Computed values

In2S2Te (space group No. 109) | r²SCAN | lowest ω_opt(Γ) (< 0 if imaginary): 35.14 cm^-1 | orientation-averaged phonon thermal conductivity at 300 K: 1.865 W m⁻¹ K⁻¹ | lattice contribution to the thermal conductivity normal to the c axis at 300 K: 1.838 W m⁻¹ K⁻¹ | lattice thermal conductivity κL along c at 300 K: 1.919 W m⁻¹ K⁻¹ | Tr(κL)/3 at 300 K with zero isotopic mass variance: 1.875 W m⁻¹ K⁻¹
BeZnSn2P2As2 (space group No. 1) | r2SCAN+SOC | calculated E_gap: 1.06 eV
TiMo2Se6 (space group No. 156) | HSE06+D3(BJ) | cell volume per atom: 19.3 Å³ per atom
ordered Mg0.5Cd0.5Se (space group No. 31) | r²SCAN (remark: without LO-TO splitting) | ω_max(Γ): 278 cm^-1
NbRh (space group No. 123), +1.6% biaxial strain in the (100) plane, other dimensions held | SevenNet-l3i5 (machine-learned potential) (remark: without LO-TO splitting) | ω_max(Γ): 131 cm^-1
Mo2RhPt (space group No. 47) | LDA | calculated E_gap: 0.00 eV
Ti2MoCu (space group No. 225) | r²SCAN | C44: 73.37 GPa | Hill-averaged Poisson ratio: 0.325 | polycrystalline longitudinal elastic wave velocity vl: 5.966 km s⁻¹ | transverse acoustic velocity vT in polycrystalline form: 3.040 km s⁻¹ | Debye temperature ΘD from the average sound velocity: 411.8 K
RbTaOI4 (space group C2) | GGA-PBEsol (remark: doubtful: it includes the strain energy of another functional's geometry) | E_form: -1.42 eV per atom
CoPtMn (space group Imm2) | GGA-PBEsol (remark: doubtful; without LO-TO splitting) | ω_max(Γ): 244 cm^-1
YZrIr2Al (space group F222) | HISS | calculated E_gap: 0.00 eV
LaSrPdAg (space group No. 38) | r²SCAN | electronic density of states near the Fermi level (within about 0.2 eV): 0.776 states/eV per atom | Fermi-surface average of vF: 4.291 10⁵ m/s | polarization-averaged intraband plasma energy: 3.866 eV | orientationally averaged ρλ figure of merit: 15.49 10⁻¹⁶ Ω m²
ordered Cd0.25Zn0.75S (space group No. 160), at 3 GPa | HSE06 | calculated E_gap: 2.80 eV [experiment: Cd0.25Zn0.75S (alloy, P63mc): band gap 3.2 eV (film, optical absorption)]
Cs3TeO3F3 (space group No. 146) | HSE06 | calculated E_gap: 4.78 eV
RhAg4 (space group No. 87), +2.4% uniaxial strain along [001] | HISS | lowest ω_opt(Γ) (< 0 if imaginary): 105.0 cm^-1
Al3B2P3N2 (space group No. 160) | HSE06 (remark: doubtful: it includes the strain energy of another functional's geometry) | E_form: -0.21 eV per atom
MnFe5P (space group P4/mmm) | PET-OMat-S (machine-learned potential) (remark: without LO-TO splitting) | ω_max(Γ): 395 cm^-1
BaPt3 (space group No. 166) | BEEF-vdW (remark: doubtful) | electronic density of states near the Fermi level (within about 0.2 eV): 0.606 states/eV per atom | Fermi-surface average of vF: 5.403 10⁵ m/s
Cs2AlH5 (space group No. 123) | r²SCAN | harmonic mean of the directional hole effective masses: 1.007 m_0
FeSe (space group P63/mmc) | GGA-PBEsol | electronic density of states near the Fermi level (within about 0.2 eV): 1.046 states/eV per atom | Fermi-surface average of vF: 2.807 10⁵ m/s | spin polarization around the Fermi energy: -29.56 % | maximum atom-resolved spin moment: 1.678 μ_B
D022 TaAl3 (space group I4/mmm), -1% biaxial strain in the (100) plane | EAM (force field) (remark: without LO-TO splitting) | ω_max(Γ): 269 cm^-1
Al3InN2PAs (space group Pmm2) | r²SCAN | cell volume per atom: 16.5 Å³ per atom
SNF (space group No. 114), at 2 GPa | r2SCAN+D3(BJ) | cell volume per atom: 13.1 Å³ per atom
V2Zn5Pt (space group C222) | GGA-PBEsol | cell volume per atom: 13.8 Å³ per atom
Cs2Sn2PSb (space group No. 156) | GGA-PBEsol | C13: 15.53 GPa | C33: 43.09 GPa | C44: 17.12 GPa | Hill-averaged Poisson ratio: 0.258 | polycrystalline longitudinal elastic wave velocity vl: 2.999 km s⁻¹ | transverse acoustic velocity vT in polycrystalline form: 1.712 km s⁻¹
BaY2Ag3 (space group No. 123) | r2SCAN+SOC | E_form: -0.29 eV per atom
SrCaRu2SiGe (space group No. 99) | TPSS (remark: doubtful: it includes the strain energy of another functional's geometry) | excess enthalpy over a mechanical mixture of P4mm SrCaRu2Ge2 and P4mm SrCaRu2Si2: -3.883 meV/atom
K3AgO2 (space group Ibam) | GGA-PBEsol (remark: doubtful) | harmonic mean of the directional hole effective masses: 5.005 m_0
HgCdSTe (space group R3m), on the lattice of HgZnSTe | mTASK (remark: doubtful: the gap is so narrow that the bands may be crossed or inverted) | calculated direct band gap: 0.067 eV
Y2ZrInN (space group P4/mmm) | GGA-PBEsol (remark: without LO-TO splitting) | ω_max(Γ): 474 cm^-1
CsScSe2 (space group R-3m) | LAK (remark: doubtful: it includes the strain energy of another functional's geometry) | E_form: -1.77 eV per atom
Cs2SrSn2Se4 (space group No. 12) | PET-MAD-S 1.6 (machine-learned potential) | Hill shear modulus: 9.28 GPa | VRH-averaged elastic modulus E: 24.12 GPa | Hill-averaged Poisson ratio: 0.300 | polycrystalline longitudinal elastic wave velocity vl: 2.622 km s⁻¹ | transverse acoustic velocity vT in polycrystalline form: 1.402 km s⁻¹ | Debye temperature ΘD from the average sound velocity: 141.9 K
YAg2Zn2 (space group No. 139), -2.4% biaxial strain in the (110) plane | HSE06 | cell volume per atom: 19.2 Å³ per atom